Simulation summary

Task: estimate the HSE06 result for ScB3N4 in Pm.
Answer: V/N 8.1 Å³/atom

Task: estimate the HSE06 result for NbAu3SeS2Te in Cm.
Answer: theoretical Eg 1.38 eV

Experiment gives TaYO4 (C2/c) a formation enthalpy of -2067 kJ/mol, or -3.571 eV/atom (powder, 298 K, oxide melt solution calorimetry).
Q: What does HSE06 give for M-TaYO4 (remark: doubtful: it includes the strain energy of another functional's geometry)?
A: The ΔHf is -3.40 eV atom⁻¹.

Task: estimate the TM result for Ti4CoNi7 in P2/m (remark: doubtful: it includes the strain energy of another functional's geometry).
Answer: energy of mixing ΔE_mix (reference states: TiCo2 and TiNi2, both in space group Fd-3m) -2.095 meV per atom

Q: What does r²SCAN give for AuScSr2O6 in Fm-3m (remark: doubtful)?
A: The effective mass of electrons is 0.52 m_e.

Task: estimate the r²SCAN result for cubic ZnTe (+4.5% shear deformation between [001] and [110]).
Answer: mean nearest-neighbour distance 2.628 Å, min. Zn–1NN distance 2.628 Å and longest Zn–neighbour distance in the first coordination sphere 2.669 Å

Task: estimate the HSE06 result for Sc2MgO4 in Cmcm.
Answer: theoretical Eg 4.60 eV

Task: estimate the r²SCAN result for GaPt2Al in I4/mmm.
Answer: electronic density of states near the Fermi level (within about 0.2 eV) 0.350 states/eV per atom, Fermi velocity averaged over the Fermi surface 9.676 10⁵ m/s, direction-averaged Drude plasma frequency 8.072 eV, in-plane Drude plasma frequency 8.074 eV, c-axis unscreened plasma energy 8.069 eV and ρ0λ averaged over transport directions 7.925 10⁻¹⁶ Ω m²

Task: estimate the r²SCAN result for WS3 in Im-3.
Answer: ΔHf -0.39 eV atom⁻¹

Q: What does HSE06 give for CdAg2SiSe4 in I-42m (ε_[001] = -0.5%, uniaxial)?
A: The mean lateral strain ε_lat is 0.196 %.

Task: estimate the r²SCAN result for TaRb3SeTe3 in R3m.
Answer: ΔHf -1.07 eV atom⁻¹

Task: estimate the LDA result for PdPtAuTa in I-4m2.
Answer: theoretical Eg 0.00 eV